{"compound": "Ca4Te3Se", "space_group": "Pm-3m", "method": "GW (G₀W₀@PBE)", "calculated minimum vertical band gap [eV]": 2.832}
{"compound": "ordered Sn0.75Si0.25O2", "space_group": "Cmmm", "method": "PBE", "remark": "doubtful", "static dielectric constant ε0": 14}
{"compound": "La2FeAlO6", "space_group": "Fm-3m", "system": "at 6 GPa", "method": "PBEsol", "remark": "doubtful: the cells may be in different spin or electronic states, so their differences needn't come from the stated change", "density of states within about 0.2 eV of the Fermi energy [states/eV per atom]": 0.689, "spin polarisation near the Fermi level [%]": -19.46, "maximum site-projected spin moment [Bohr magnetons]": 2.749}
{"compound": "antiperovskite Fe3NiN", "method": "MACE-MPA-0 (machine-learned potential)", "speed of sound (longitudinal, polycrystalline) [km s⁻¹]": 6.612, "polycrystalline shear wave velocity [km s⁻¹]": 3.504, "Debye temperature derived from elastic moduli [K]": 532.0}
{"compound": "RbCr3F10", "space_group": "Pmma", "method": "PBE+U", "ΔHf [eV per atom]": -3.0}
{"compound": "GeSi2N4", "space_group": "Pm", "system": "-1% biaxial strain in the (100) plane", "method": "GFN1-xTB (tight binding)", "mh* (harmonic average over directions) [mₑ]": 2.015, "strain energy Es [meV atom⁻¹]": 2.209, "mean in-plane stress σ∥ (positive = tensile) [GPa]": -3.024}
{"compound": "SrCaPb2O6", "space_group": "I-42m", "method": "r²SCANh", "calculated minimum vertical band gap [eV]": 1.131}
{"compound": "Co", "space_group": "Fm-3m", "system": "no spin", "method": "PBEsol", "density of states within about 0.4 eV of the Fermi energy [states/eV per atom]": 2.163, "energy difference ΔE relative to the calculation started from ferromagnetic (FM) order [meV per Co atom]": 129.4}
{"compound": "Co6PtNi", "space_group": "P4/mmm", "method": "EAM (force field)", "remark": "without LO-TO splitting", "maximum zone-center phonon frequency (no LO-TO splitting) [cm-1]": 303}
{"compound": "Fe5CoSi5", "space_group": "C2/m", "method": "PBE", "V/N [Å3/atom]": 11}
{"compound": "La2Ru3Pt3B4", "space_group": "P6/mmm", "system": "-3% biaxial strain in the (10-10) plane", "method": "PET-OMat-S (machine-learned potential)", "V/N [Å3/atom]": 14}
{"compound": "HfGeO4", "space_group": "I-4m2", "method": "HSE06@PBE", "calculated minimum vertical band gap [eV]": 4.651}
{"compound": "hexagonal diamond Si", "system": "+3% biaxial strain in the (0001) plane", "method": "optB86b-vdW", "V/N [Å3/atom]": 21, "measured": "unstrained Si (Fd-3m): volume = 20.02 Å³/atom (298 K, diffraction)"}
{"compound": "Sb5Sn", "space_group": "R32", "method": "LDA", "remark": "without LO-TO splitting", "maximum zone-center phonon frequency (no LO-TO splitting) [cm-1]": 104}
{"compound": "PdNiGe2", "space_group": "Pmn21", "system": "+3.6% biaxial strain in the (001) plane", "method": "PBEsol", "density of states within about 0.2 eV of the Fermi energy [states/eV per atom]": 0.306, "strain energy Es [meV atom⁻¹]": 20.14, "mean in-plane stress σ∥ (positive = tensile) [GPa]": 5.506}
{"compound": "ordered PbS0.5Se0.5", "space_group": "C2/m", "method": "PBEsol", "V/N [Å3/atom]": 27}
{"compound": "WMoO6", "space_group": "P21", "system": "+2% biaxial strain in the (001) plane, other dimensions held", "method": "PBEsol", "strain energy Es [meV atom⁻¹]": 4.165, "mean in-plane stress σ∥ (positive = tensile) [GPa]": 3.384}
{"compound": "Ga2InN3", "space_group": "P-3m1", "system": "+1% uniaxial strain along [11-20]", "method": "PBE", "calculated bandgap [eV]": 0.2}
{"compound": "Sb2B3N5", "space_group": "R3m", "method": "PET-OMAD-S (machine-learned potential)", "V/N [Å3/atom]": 10}
{"compound": "SnSi5", "space_group": "P3m1", "system": "+2.4% biaxial strain in the (0001) plane", "method": "HSE06", "calculated bandgap [eV]": 0.8}
{"compound": "Ga2Al2Sb3As", "space_group": "R3m", "system": "+0.5% biaxial strain in the (11-20) plane", "method": "PBE", "strain perpendicular to the (11-20) plane [%]": -0.279}
{"compound": "Rh3Te8", "space_group": "R-3", "system": "-2.25% uniaxial strain along [1-100]", "method": "PET-OMat-S (machine-learned potential)", "strain energy Es [meV atom⁻¹]": 3.033, "uniaxial normal stress (compression negative) [GPa]": -1.840}
{"compound": "YSc3AlN5", "space_group": "Cm", "method": "vdW-DF", "V/N [Å3/atom]": 12}
{"compound": "ordered AgIn0.5Ga0.5Te2", "space_group": "Ama2", "method": "SevenNet-l3i5 (machine-learned potential)", "ΔHf [eV per atom]": -0.3}